Task: estimate the PBEsol result for InBN2 (space group P3m1).
Answer: heat of formation 0.04 eV per atom

Task: estimate the SevenNet-l3i5 (machine-learned potential) result for Li$_2$PbNb$_2$O$_7$ (space group No. 139).
Answer: heat of formation -2.24 eV per atom

Q: What does SevenNet-l3i5 (machine-learned potential) give for YLuAl₆O₁₂ (space group P1, No. 1)?
A: The heat of formation is -3.07 eV per atom.

Q: What does PBEsol give for TiCrTe$_2$ (space group No. 164) (remark: doubtful: it includes the strain energy of another functional's geometry)?
A: The heat of formation is -0.29 eV per atom.

Task: estimate the MACE-MPA-0 (machine-learned potential) result for TaW2MoN4 (space group P-3m1).
Answer: heat of formation -0.43 eV per atom

Q: What does r2SCAN give for GePb$_7$ (space group No. 215)?
A: The heat of formation is 0.20 eV per atom.

Task: estimate the PET-OMat-S (machine-learned potential) result for PdIrAl$_4$ (space group No. 123).
Answer: heat of formation -0.57 eV per atom

Q: What does PBEsol give for a 2D sheet of Re$_2$SeS$_3$?
A: The heat of formation is -0.41 eV per atom.

Task: estimate the PBE result for AuAlSe2 (space group R3m).
Answer: heat of formation -0.30 eV per atom

Task: estimate the PBEsol result for SnBiGaTe$_4$ (space group No. 160) (remark: doubtful: it includes the strain energy of another functional's geometry).
Answer: heat of formation -0.27 eV per atom

Q: What does LDA give for wurtzite SnC (from an initial WZ structure) (remark: doubtful: it includes the strain energy of another functional's geometry)?
A: The heat of formation is 0.78 eV per atom.

Task: estimate the WC result for Fe$_2$Ni (space group No. 164).
Answer: heat of formation 0.05 eV per atom

Q: What does LDA give for Sc$_2$InGaN$_4$ (space group No. 69)?
A: The heat of formation is -1.23 eV per atom.

Q: What does PBE give for Ti$_2$ZnN$_2$ (space group No. 99)?
A: The heat of formation is -0.83 eV per atom.

Task: estimate the SevenNet-0 (machine-learned potential) result for Ag$_2$AuSn (space group No. 225).
Answer: heat of formation -0.01 eV per atom

Task: estimate the MACE-MPA-0 (machine-learned potential) result for TiSi$_2$N$_4$ (space group No. 122).
Answer: heat of formation -1.07 eV per atom

Task: estimate the SevenNet-0+D3(BJ) (machine-learned potential) result for Hf$_2$Zr$_3$O$_{10}$ (space group No. 166).
Answer: heat of formation -3.47 eV per atom

Q: What does MACE-MPA-0 (machine-learned potential) give for BaCaZr$_2$O$_6$ (space group No. 65)?
A: The heat of formation is -3.32 eV per atom.

Task: estimate the PBE result for Y$_3$Sc$_4$GaN$_8$ (space group No. 6).
Answer: heat of formation -1.54 eV per atom

Q: What does rSCAN give for Ta$_6$CN$_2$ (space group No. 163) (remark: doubtful: it includes the strain energy of another functional's geometry)?
A: The heat of formation is -0.96 eV per atom.

Q: What does MACE-MPA-0 (machine-learned potential) give for Ba$_2$TiZrO$_6$ (space group No. 123)?
A: The heat of formation is -3.29 eV per atom.

Q: What does PBE+D3(BJ) give for HgZnSe$_2$ (space group No. 186)?
A: The heat of formation is -0.39 eV per atom.

Q: What does SevenNet-0 (machine-learned potential) give for SnGe$_2$Se$_3$ (space group No. 139)?
A: The heat of formation is -0.27 eV per atom.

Q: What does vdW-DF2 give for V2Se2Te (space group R3m) (remark: doubtful: it includes the strain energy of another functional's geometry)?
A: The heat of formation is -0.41 eV per atom.

Task: estimate the PET-OMat-S (machine-learned potential) result for ScBP2 (space group P-3m1).
Answer: heat of formation -0.41 eV per atom

Task: estimate the r2SCAN result for KNaCo$_4$Se$_4$ (space group No. 12) (remark: doubtful: it includes the strain energy of another functional's geometry).
Answer: heat of formation -0.51 eV per atom

Task: estimate the LDA result for SbGaSe$_2$Te (space group No. 156).
Answer: heat of formation -0.24 eV per atom

Q: What does PBEsol give for Mg$_3$ZnSi$_2$O$_8$ (space group No. 26)?
A: The heat of formation is -2.71 eV per atom.

Task: estimate the PET-MAD-S 1.6 (machine-learned potential) result for VMoC$_2$ (space group No. 123).
Answer: heat of formation -0.23 eV per atom

Q: What does r2SCAN+D3(BJ) give for BiPTe (space group P3m1) (remark: doubtful: it includes the strain energy of another functional's geometry)?
A: The heat of formation is 0.11 eV per atom.

Q: What does PBEsol give for CaZn2Ga2 (space group P4/nmm)?
A: The heat of formation is -0.35 eV per atom.

Q: What does LDA give for L12 YAl$_3$?
A: The heat of formation is -0.49 eV per atom.
When YAl3 (P63/mmc) is measured, the formation enthalpy is -186 kJ/mol (give or take 0.019, at 298 K, by high-temperature Calvet calorimetry).